Simulation summary

formula & symmetry & observed & functional & remark & result \\
\hline
LaCuSnS$_{3}$ & P2$_{1}$/m & - & hybrid DFT (HSE06) & doubtful: this method may have relaxed the cell to another structure than the given one & calculated smallest direct gap 2.419 eV; hole mass (harmonic mean over directions) 1.033 m_e \\
Rb$_{2}$HOCl & P2$_{1}$/m & - & B1WC & - & calculated smallest direct gap 5.123 eV \\
yttrium orthotantalate & Cmc2$_{1}$ & YTaO4 (C2/c): optical gap 5.0 eV (single crystal, absorption edge from Tauc plots of polarized transmittance) & RS-DDH & - & calculated smallest direct gap 5.949 eV \\
aluminum orthoniobate & F$\bar{4}$3m & - & B3PW91 & - & calculated smallest direct gap 7.112 eV \\